Simulation summary

compound, space group, case, method, remark, result, measured
TiSnTaS6, P3m1, "+2% biaxial strain in (0001), no Poisson relaxation", r2SCAN, -, computed E_g 0.0 eV, -
Ga4Al4P7As, P3m1, [0001] axis strained uniaxially by +0.5%, PBE0@PBE, -, computed lowest direct band-gap energy E_dir 2.769 eV, -
TiSn2Se6, P-3m1, -, PBE+D3(BJ), -, volume per atom 24 A^3/atom, -
ZnCo2S4, Fd-3m, -, PBEsol, -, lattice parameter a 9.496 angstrom; mass density 4.832 g/cm^3; mean nearest-neighbour distance 2.246 angstrom; minimum first-shell coordination distance d_min of S 2.235 angstrom; maximum first-shell S–neighbour separation r_max 2.315 angstrom, -
Zr3NbN4, Cmmm, strained +2.25% in shear between [001] and [010], PET-MAD-S 1.6 (machine-learned potential), -, wavenumber of the lowest-lying optical phonon at the Brillouin zone centre (negative if imaginary) -72.46 1/cm, -
LiErTa, P63/mmc, -, LDA+U, -, net spin moment 0.9 μ_B/atom, -
Pt2NiCu9, P4/mmm, (110)-plane biaxial strain: -3%, LDA, -, volume per atom 11 A^3/atom, -
4H-SnS2, P63mc, +1.6% biaxial strain in the (0001) plane, GW (G₀W₀@PBE), -, computed E_g 1.7 eV, "unstrained SnS2 (4-layer polytype, P63mc): band gap 2.22 eV (optical absorption)"
tetragonal Ba2CoSi2O7, -, ferromagnetic (100) sheets with alternating magnetization, r2SCAN, -, net spin moment 0.0 μ_B/atom, -
wurtzite ZnSe, -, (0001)-plane biaxial strain: +3%, PBE, -, strain component in the direction normal to (0001) -1.596 %, -
La2ScLuO6, P3m1, -, SevenNet-0 (machine-learned potential), -, heat of formation -3.4 eV/atom, -
Cs2LiGaH4F2, C2/m, [001] axis strained uniaxially by -1%, PBEsol, doubtful, hole effective mass (harmonic mean over directions) 0.858 m₀, -
K2VF5, C2/m, -, PBE+U, -, net spin moment 0.0 μ_B/atom, -
CaCdZnSb2, P3m1, (0001)-plane biaxial strain: +1%, LDA, -, D(E) averaged from about 0.2 eV below to about 0.2 eV above E_F 0.051 states/eV per atom, -
fluorite-type AuIn2, -, -, r2SCAN+D3(BJ), -, volume per atom 23 A^3/atom, volume 22.91 Å³/atom (diffraction)
Ca3BAsO3, P63/mmc, -, optB88-vdW, -, computed E_g 2.3 eV, -